At the r2SCAN with spin-orbit coupling level, BiAcRa$_2$O$_6$ (Fm$\bar{3}$m) shows a bandgap computed using r2SCAN with SOC of 2.52 eV.
According to r2SCAN with spin-orbit coupling, BiAgP$_2$Se$_6$ (R3) has a bandgap computed using r2SCAN with SOC of 1.31 eV. As measured, BiAgP2Se6 (R-3) has a band gap of 1.6 eV (an indirect gap, at 20 K, by optical transmission, on a thin flake).
At the r2SCAN with spin-orbit coupling level, IrCsSe$_2$ (R$\bar{3}$m) shows a bandgap computed using r2SCAN with SOC of 1.26 eV.
According to r2SCAN with spin-orbit coupling, VAgCl$_6$ (R$\bar{3}$) has a bandgap computed using r2SCAN with SOC of 0.51 eV.
According to r2SCAN with spin-orbit coupling, BiTeI (P3m1) has a bandgap computed using r2SCAN with SOC of 0.48 eV. When it is measured, the band gap is 0.36 eV (trigonal polar layered, optical spectroscopy).
At the r2SCAN with spin-orbit coupling level, BaCsBr$_3$ (Cmcm) shows a bandgap computed using r2SCAN with SOC of 4.87 eV.
According to r2SCAN with spin-orbit coupling, Na$_3$As (P6$_3$/mmc) has a bandgap computed using r2SCAN with SOC of 0.64 eV.
According to r2SCAN with spin-orbit coupling, Pb$_2$SrTeO$_6$ (R$\bar{3}$) has a bandgap computed using r2SCAN with SOC of 3.32 eV.
According to r2SCAN with spin-orbit coupling, Ga$_2$InOs (Pmn2$_1$) has a bandgap computed using r2SCAN with SOC of 0.70 eV.
According to r2SCAN with spin-orbit coupling, LiZrRhPb (F-43m) has a bandgap computed using r2SCAN with SOC of 1.29 eV.
According to r2SCAN with spin-orbit coupling, GaBiO$_3$ (Cm) has a bandgap computed using r2SCAN with SOC of 2.30 eV.
According to r2SCAN with spin-orbit coupling, MgBi$_2$Se$_4$ (R$\bar{3}$m) has a bandgap computed using r2SCAN with SOC of 0.38 eV.
According to r2SCAN with spin-orbit coupling, CaSO$_4$ (I4$_1$/amd) has a bandgap computed using r2SCAN with SOC of 6.76 eV.
According to r2SCAN with spin-orbit coupling, Au$_4$NaRb$_3$ (I$\bar{4}$m2) has a bandgap computed using r2SCAN with SOC of 0.66 eV.
According to r2SCAN with spin-orbit coupling, PbCs$_3$O$_3$I (P6$_3$/m) has a bandgap computed using r2SCAN with SOC of 2.48 eV.
According to r2SCAN with spin-orbit coupling, In$_2$MgTe$_4$ (R$\bar{3}$m) has a bandgap computed using r2SCAN with SOC of 0.42 eV.